C5H2BrI2N (P21/c): theory against experiment

Volume. Calculations give 17.97 Å³/atom with HSE06+D3(BJ), 16.87 Å³/atom with DFT (LDA), 18.01 Å³/atom with rVV10, 17.38 Å³/atom with vdW-DF3-opt1, 18.46 Å³/atom with SevenNet-l3i5+D3(BJ) (machine-learned potential) and 18.36 Å³/atom with r²SCAN+D3(BJ). In the lab it is 18.93 Å³/atom (299 K, diffraction).